## tetragonal Mn2 Nd1 Si2 (I4/mmm), uniaxial [110] strain of +2.25%
GGA-PBEsol results
cell volume per atom: 16 Å^3/atom
measured: unstrained Mn2 Nd1 Si2 (I4/mmm): volume = 16.73 Å³/atom (diffraction)

## tetragonal Hf2 N5 Si2 Zr1 (I4/mmm)
PET-OMat-S (machine-learned potential) results
cell volume per atom: 11 Å^3/atom

## tetragonal Al1 Co1 Ru1 Sn1 (P4mm), (001) in-plane biaxial strain of -1%
GGA-PBEsol results
cell volume per atom: 14 Å^3/atom

## tetragonal Co1 Fe2 Mn2 Ni3 (P4mm), (001) in-plane biaxial strain of -1.5%
GGA-PBEsol results
cell volume per atom: 10 Å^3/atom

## Sn3SiC2 (P3m1)
LDA results
cell volume per atom: 18 Å^3/atom

## Cu6Cl5I (Cmmm)
GGA-PBEsol results
cell volume per atom: 17 Å^3/atom

## rutile (titanium dioxide), uniaxial [001] strain of -1.5%
WC results
cell volume per atom: 10 Å^3/atom
measured: unstrained TiO2 (P42/mnm): volume = 10.41 Å³/atom (diffraction)

## AgLi3H8N4 (I-4)
AM05 results
cell volume per atom: 9 Å^3/atom

## CuAu-ordered GaAlN2 (P-4m2)
revTPSS results
cell volume per atom: 11 Å^3/atom

## monoclinic Al1 B1 In2 N6 Sc2 (Cm)
PET-OMat-S (machine-learned potential) results
cell volume per atom: 12 Å^3/atom

## trigonal Al5 As6 In1 (P31m)
GGA-PBEsol results
cell volume per atom: 24 Å^3/atom

## orthorhombic As3 Co1 Hf3 Ru2 (Amm2), (001) in-plane biaxial strain of +1.5%
GGA-PBE results
cell volume per atom: 16 Å^3/atom

## tetragonal tungsten triselenide (P4/nmm)
PET-OMAD-S (machine-learned potential) results
remark: doubtful: it relaxed to a cell whose proportions differ from the given one's by over 8%
cell volume per atom: 32 Å^3/atom

## Al3PAs2 (I-4m2)
GFN1-xTB (tight binding) results
cell volume per atom: 22 Å^3/atom

## trigonal C4 Ge2 Si3 Sn3 (P3m1)
rev-vdW-DF2 results
cell volume per atom: 17 Å^3/atom

## Nb3W4Mo (Cmm2), -2% biaxial strain in the (001) plane
GGA-PBE results
cell volume per atom: 16 Å^3/atom